Ge<sub>2</sub>Bi<sub>2</sub>Te<sub>5</sub> (space group Cm) by GGA-PBE (remark: doubtful: it includes the strain energy of another functional's geometry) => formation enthalpy -0.10 eV/atom; vs expt.: Ge2Bi2Te5 (P-3m1): formation enthalpy = -210 kJ/mol (powder, 298 K, EMF of concentration cells)
wurtzite gallium(III) phosphide, biaxial ε<sub>∥</sub> = +3%, (0001) plane by PET-OMat-S (machine-learned potential) => energy relative to the unstrained structure 20.72 meV per atom, mean in-plane stress σ<sub>∥</sub> (positive = tensile) 4.884 GPa
B2NP (space group P-6m2) by SevenNet-l3i5+D3(BJ) (machine-learned potential) (remark: doubtful: it relaxed to a cell whose proportions differ from the given one's by over 8%; without LO-TO splitting) => top zone-centre optical mode 1198 cm^-1
ZnRh2O4 (space group Fd-3m) by HSE => calculated electronic band gap 2.91 eV; vs expt.: band gap = 2.1 eV (normal spinel, approximate; ligand-field gap)
alpha-Ga<sub>4</sub>GeO<sub>8</sub>, biaxial ε<sub>∥</sub> = -2%, (010) plane by GGA-PBEsol => unit cell dimension a 12.00 Å, unit cell dimension b 3.056 Å, c-axis lattice parameter 9.221 Å, calculated density 5.746 g/cm^3, mean distance to the closest neighbouring atom 1.843 Å, d<sub>min</sub>(Ga–first shell) 1.820 Å; vs expt.: Ga4GeO8 (C2/m): a = 12.169, b = 3.005, c = 9.414 Å (diffraction, on the paper's own axes)
corundum-type Ti2O3 (space group R-3c), +2% biaxial strain in the (10-10) plane, other dimensions held by MACE-MPA-0 (machine-learned potential) => energy relative to the unstrained structure 10.76 meV per atom, mean in-plane stress σ<sub>∥</sub> (positive = tensile) 7.756 GPa
Ce<sub>2</sub>CdHgO<sub>6</sub> (space group R32), biaxial ε<sub>∥</sub> = +3.6%, (11-20) plane by GGA-PBEsol => strain perpendicular to the (11-20) plane -4.062 %
Ga<sub>4</sub>PBi<sub>2</sub>Sb (space group I-42m), pressurized to 0.5 GPa by GGA-PBEsol => unit cell dimension a 6.012 Å, c-axis lattice parameter 12.08 Å, calculated density 6.464 g/cm^3, mean distance to the closest neighbouring atom 2.502 Å, d<sub>min</sub>(Bi–first shell) 2.689 Å, d<sub>max</sub> from Bi to its first coordination shell 2.689 Å
ordered Sc<sub>0.6</sub>Ga<sub>0.4</sub>N (space group Immm) by GGA-PBEsol => wavenumber of the lowest-lying optical phonon at the Brillouin zone centre (negative if imaginary) 17.16 cm^-1
GeBi3SbTe7 (space group P3m1) by rev-vdW-DF2 => V/N 33.1 Å3/atom
hcp Co (space group P63/mmc) by GGA-PBEsol (remark: without LO-TO splitting) => top zone-centre optical mode 267 cm^-1
Mg<sub>4</sub>ZrSnO<sub>8</sub> (space group F-43m) by r²SCAN => conduction-band effective mass 0.36 m_0
Al2Mn (space group Fm-3m) by r²SCAN => bulk modulus 79 GPa
Bi2Te3 (space group R-3m), at 4.5 GPa by PBE+D3(BJ) => bulk modulus 64 GPa; vs expt.: Bi2Te3 (alpha, rhombohedral tetradymite, R-3m) at ambient pressure: bulk modulus = 32.5 GPa
PbSiC<sub>2</sub> (space group P-4m2) by DFT-LDA => formation enthalpy 0.73 eV/atom
ScInAlN<sub>3</sub> (space group I4mm) by PET-OMat-S (machine-learned potential) => V/N 11.2 Å3/atom